Calculated properties

We ran HSE06@PBE on a free-standing 2D crystal of antimony selenide (Sb₂Se₃) (Pnma) (1 ML) and found that its ionization potential is 5.4 eV. As measured, Sb2Se3 (orthorhombic, Pbnm setting, Pnma) has an ionisation energy of 5.13 eV ((100) face, XPS valence band edge and secondary electron cut-off).
We ran DFT (LDA) on a free-standing 2D crystal of Ge₂SbInS₅ (P3m1) (1 ML) (remark: doubtful) and found that its ionization potential is 5.8 eV.
We ran DFT (LDA) on the (100) surface of Sc4O3Se2S (C2) (8.8 Å film) (remark: doubtful: the cells may differ in a second way, such as a distortion that only some of them made, so their differences needn't come from the stated change) and found that its ionization potential is 6.0 eV.
When the Al₃P₂As(112̄0) surface (P3m1) (9.8-Å-thick slab) is calculated with PBE+D3(BJ), the ionization potential is 5.5 eV.
When the PbSnSTe(112̄0) surface (R3m) (4.3-Å-thick slab) is calculated with r²SCAN+rVV10, the ionization potential is 4.8 eV.
When the LiBeAs(1 0 0) surface (P4/nmm) (9.4-Å-thick slab) is calculated with r²SCAN+D3(BJ), the ionization potential is 4.4 eV.
When the In₃AlP₄(112̄0) surface (P3m1) (10.2-Å-thick slab) is calculated with WC, the ionization potential is 5.4 eV.
We ran DFT-PBEsol on the (100) surface of B3NP2 (Imm2) (6.0 Å film) and found that its ionization potential is 5.6 eV.
We ran PBE0@PBE on the GeSiO₄(1 0 0) surface (Pmn2₁) (7.0-Å-thick slab) and found that its ionization potential is 8.7 eV.
We ran DFT-r2SCAN on a free-standing 2D crystal of In₃GaS₄ (remark: doubtful) and found that its ionization potential is 6.5 eV.
We ran HSE06@PBE on the t-zirconia(1 0 0) surface (5.4-Å-thick slab) and found that its ionization potential is 5.9 eV.
When a free-standing 2D crystal of Bi₂ScSbSe₂Te₄ (Pm) (1 ML) is calculated with MS2 (remark: doubtful), the ionization potential is 5.4 eV.